Simulation summary

compound  space group  case  method  average volume per atom [Å3/atom]  observed
Sr-Pt-Au compound Sr2PtAu  P4/mmm  -  HISS  26.6  -
Ti3Fe2Ga3  P-62m  -  HSEsol  13.8  -
purple plague (AuAl2)  Fm-3m  -1.5% biaxial strain in the (111) plane  EAM (force field)  20.3  unstrained AuAl2 (Fm-3m): volume = 18.00 Å³/atom (diffraction)
Sr-Ag compound Sr2Ag  Pnnm  under an applied pressure of 2 GPa  r2SCAN  39.8  -
MgP3SbSi2Zn  P1  -  PBEsol  21.6  -
Al4AsN3  Pmm2  -  r2SCAN  12.6  -
As4BeCdGe2  I-4  -  r2SCAN  22.4  -
magnesium zinc oxide (MgZn4O5)  I-4m2  -  vdW-DF2  12.9  -
β-trisilicon tetranitride  -  under uniaxial strain of -2% in the [0001] direction  PET-OMat-S (machine-learned potential)  10.5  unstrained Si3N4 (P63/m): volume = 10.39 Å³/atom (200 K, diffraction)
LaPtAlSi2  I4mm  -  r2SCAN  19.1  -
cesium zinc thallium fluoride (CsZnTlF4)  I4mm  under uniaxial strain of +1% in the [001] direction  r2SCAN  18.3  -
SnGe2SiSe8  P-4  -  PET-OMat-S (machine-learned potential)  30.6  -
Mg5S3SeTe  Imm2  -  PET-OMat-S+D3(BJ) (machine-learned potential)  24.8  -
La-Pd-Zn compound LaPd4Zn2  I4/mmm  -  LDA  16.2  -
TaGa2Al3  P-4m2  -  optB88-vdW  17.4  -
calcium cadmium zinc selenide (Ca2CdZnSe4)  R3m  -  LDA  28.6  -
Nb-Ni-Al compound NbNiAl2  Pmmn  -  PBEsol  14.4  -
Hf-Al compound HfAl5  Cmmm  -  PBEsol  16.7  -
AlB2-type scandium diboride  -  under uniaxial strain of -1.5% in the [0001] direction  r2SCAN  9.9  unstrained ScB2 (P6/mmm): volume = 10.08 Å³/atom (diffraction)
Zn2Hg4Se5Te  P3m1  -  Stillinger-Weber (force field)  27.0  -
PSI  C2/m  -  rVV10  26.7  -
Fe3CoSn8  P422  -  r2SCAN  19.2  -
Ti2CoAl3  P4/mmm  -  HSE06  14.4  -
BiMoSb  I4/mmm  -  LDA  24.4  -
Ga2In2S3Te  P3m1  -  r²SCAN+D3(BJ)  26.2  -
Rb2ZnCdOSe2  Cm  -  SevenNet-l3i5 (machine-learned potential)  27.0  -
Pt-Au-Cu-Zn compound PtAuCuZn  Pmmm  -  LDA  13.7  -
Sn2Se  P63/mmc  -  LAK  29.1  -
Fr2SbIBr4  I4mm  -  PET-MAD-S 1.6 (machine-learned potential)  43.4  -
In7N3Sb4  R3  -  HSE06  24.4  -
Pd5AgSe  P4/mmm  -  HISS  16.1  -
FH2K3  P-3m1  -  SevenNet-0 (machine-learned potential)  21.8  -